Calculated properties

crystal; space group; theory; me* [m₀]; experiment
Ba2RuH6; Fm-3m; r²SCAN; 1.20; -
KYZnTe3; Cmcm, orthorhombic; r²SCAN+rVV10; 0.53; -
BiCoSnO5; C2/c, monoclinic; r²SCAN+U; 8.60; -
Cs2SiSe2S; C2/m, monoclinic; r²SCAN+rVV10; 1.50; -
KCr(C2O4)2·2H2O; C2/m, monoclinic; r²SCAN+U; 9.60; -
BaMgMo2O8; P-3m1, trigonal; r²SCAN; 5.90; -
C4N5S3; P-1, triclinic; r²SCAN+rVV10; 5.70; -
CaAg2(SeO3)2; C2/m, monoclinic; r²SCAN; 0.75; -
BaSiS3; C2/c, monoclinic; r²SCAN+rVV10; 1.40; -
Sc2CBr2; P-3m1, trigonal; r²SCAN+rVV10; 0.62; -
Ba3Fe3TaSi2O14; P321; r²SCAN+U; 13.00; -
Sr2FeMoO6; P21/c; r²SCAN+U; 0.76; -
Ca3Cu2Zn2P4; P-3m1, trigonal; r²SCAN; 0.73; -
C12H14BrNO2; P21, monoclinic; r²SCAN+rVV10; 26.00; -
Cs3Na(O2)4; I-42m, tetragonal; r²SCAN; 15.00; -
Na2Pb3Cl8; C2/m, monoclinic; r²SCAN+rVV10; 0.67; -
C15H14N2O4; C2/c, monoclinic; r²SCAN+rVV10; 5.10; -
LiLuCl4; P2/c; r²SCAN+rVV10; 1.60; -
C7H7N5O3; P-1, triclinic; r²SCAN+rVV10; 4.10; -
Na2(BF4)F; I41/amd, tetragonal; r²SCAN; 0.65; -
orthorhombic CsH2AsO4; -; r²SCAN; 0.52; -
RbMgBrCl2; P4/mmm, tetragonal; r²SCAN+rVV10; 0.36; -
RbK3Mo2O8; P-3m1, trigonal; r²SCAN; 4.10; -
RhSbS; Pca21, orthorhombic; r²SCAN; 1.00; -
ZnS; P63mc, hexagonal; r²SCAN; 0.20; ZnS (F-43m): electron mass = 0.2 m_e (infrared cyclotron resonance in pulsed fields)
K2CaNb2O7; I4/mmm, tetragonal; r²SCAN; 0.48; -
Ba3SiO3(PO4)(OH); C2; r²SCAN; 0.79; -
C6H6CuN5; Pmmn; r²SCAN+rVV10; 2.70; -
Ba10(PO4)6S; P-3, trigonal; r²SCAN; 1.50; -
CsSnAsBr6; P312, trigonal; r²SCAN+rVV10; 1.00; -
C25H32F6NO2PRu; P1; r²SCAN+rVV10; 3.60; -
Ca2PaNpO8; P2/m, monoclinic; r²SCAN; 4.20; -